DFT results

| formula | space group | expt. | functional | remark | result |
|---|---|---|---|---|---|
| francium strontium bismuth arsenide Fr<sub>2</sub>Sr<sub>2</sub>BiAs | P4mm | - | r2SCAN+rVV10 | - | mass density 5.50 g/cm3; energy relative to competing phases 16 meV per atom |
| NaLuAg6O8 | Pm-3 | - | r2SCAN | - | magnetic moment per atom 0.00 μ_B/atom |
| KOH·H<sub>2</sub>O | Cmc2<sub>1</sub> | KOH(H2O) (phase not stated): formation enthalpy = -179 kcal/mol (298.15 K) | r2SCAN+rVV10 | - | heat of formation -1.31 eV/atom |
| Pb2Bi2Te5 | P-3m1 | - | r2SCAN+rVV10 | - | magnetic moment per atom 0.00 μ_B/atom |
| Gd<sub>6</sub>Ag<sub>2</sub>Au intermetallic | P-62m | - | r2SCAN | - | V/N 28.1 Å³/atom |
| antimony selenide iodide | Pnma | volume = 31.15 Å³/atom (diffraction) | optB86b-vdW | - | V/N 31.7 Å³/atom |
| Th<sub>3</sub>O<sub>2</sub>Te<sub>3</sub>Cl<sub>2</sub> | P2<sub>1</sub>/m | - | r2SCAN+rVV10 | - | V/N 24.7 Å³/atom |
| cesium nickel palladium sulfide CsNi<sub>2</sub>PdS<sub>4</sub> | Cmmm | - | PBE | - | mass density 3.90 g/cm3; energy relative to competing phases 17 meV per atom; cohesive energy of the solid 3.86 eV/atom |
| cobalt silicide Co<sub>3</sub>Si | P6<sub>3</sub>/mmc | - | r2SCAN | - | K<sub>0</sub> 217 GPa |
| Ca<sub>2</sub>BN<sub>2</sub>(N<sub>3</sub>) | R-3m | - | r2SCAN+rVV10 | - | mass density 2.20 g/cm3; energy relative to competing phases 41 meV per atom; cohesive energy of the solid 5.23 eV/atom |
| CaMg<sub>2</sub>Bi<sub>2</sub> intermetallic | P-3m1 | density = 5.8 g/cm³ (Al2CaSi2 type, direct density measurement) | r2SCANh | - | calculated smallest valence-to-conduction band separation at the same k-point 1.49 eV; calculated E<sub>g</sub> (with SOC) 0.87 eV; mass density 5.61 g/cm3; energy relative to competing phases -93 meV per atom |
| Ba2ScRuO6 | Fm-3m | - | r2SCAN | - | energy release (−ΔE) on reactive uptake of CO<sub>2</sub> 1.33 eV per molecule; gravimetric CO<sub>2</sub> uptake in the first step 12.8 % |
| greigite (triiron tetrasulfide) | Fd-3m | density = 4.049 g/cm³ (greigite) | r2SCAN | - | mass density 4.05 g/cm3; energy relative to competing phases -5 meV per atom; cohesive energy of the solid 4.23 eV/atom; DOS at E<sub>F</sub> 0.63 per eV per atom |
| thulia | R-3c | Tm2O3 (Ia-3): band gap = 5.48 eV (optical spectra) | HSE06 | 4f levels left out | calculated smallest valence-to-conduction band separation at the same k-point 6.31 eV |
| bismuth iridium selenide BiIrSe | Pmn2<sub>1</sub> | - | r2SCAN | - | magnetic moment per atom 0.00 μ_B/atom |
| ReGa<sub>4</sub> intermetallic | P4/mmm | - | r2SCAN | - | magnetic moment per atom 0.00 μ_B/atom |